DFT results

cesium silver bromide (Cs<sub>2</sub>AgBr) (P4/mmm, tetragonal) by HSE -> volume 44.5 Å³/atom
bismuth tribromide (C2/m, monoclinic), +1% biaxial strain in the (001) plane, other dimensions held by HSE -> calculated band gap 3.49 eV
gold monobromide (I4<sub>1</sub>/amd, tetragonal) by PET-OMAD-S (machine-learned potential) -> volume 27.7 Å³/atom; vs lab value: volume 27.85 Å³/atom (diffraction)
CdBiS<sub>2</sub>Br (C2/m, monoclinic) by GGA-PBEsol -> energy of formation -0.65 eV/atom